DFT results

CsAuF4 [C2/m] by r2SCAN → calculated widest gap near the Fermi level 2.930 eV, calculated gap between filled and empty levels 2.930 eV
NaCN phase III by r²SCAN0 → calculated widest gap near the Fermi level 8.025 eV, calculated gap between filled and empty levels 8.025 eV
InGaMgO4 [R3m], neutral magnesium-on-gallium antisite (Mg_Ga), 28-atom host supercell by r2SCAN → calculated widest gap near the Fermi level 2.360 eV, calculated gap between filled and empty levels 0.236 eV
MgZn5S5Se [P3m1], neutral selenium vacancy (V_Se), 48-atom host supercell by HSE06 → calculated widest gap near the Fermi level 1.800 eV, calculated gap between filled and empty levels 1.800 eV
Sr2CdO3 [Immm], neutral F interstitial, 30-atom cell by HSE06 → calculated widest gap near the Fermi level 1.864 eV, calculated gap between filled and empty levels 1.567 eV, net spin moment of the cell 1 μB, largest spin moment on one atom 0.675 μB
Rb2Na2ThO4 [C2/m], calcium substituting for sodium (Ca_Na), site fraction 1/6 by r²SCAN+rVV10 → calculated widest gap near the Fermi level 2.075 eV, calculated gap between filled and empty levels 0.000 eV
ZrSe2I2, hafnium substituting for zirconium (Hf_Zr) in a sheet, 16.7% Hf doping by HSE12s → calculated widest gap near the Fermi level 2.149 eV, calculated gap between filled and empty levels 2.149 eV
InGaS3 [P6_1], molybdenum substituting for gallium (Mo_Ga), site fraction 1/6 by HSE06 (remark: doubtful) → calculated widest gap near the Fermi level 0.972 eV; vs measured: undoped InGaS3 (P61): band gap = 2.73 eV (imaging spectroscopic ellipsometry)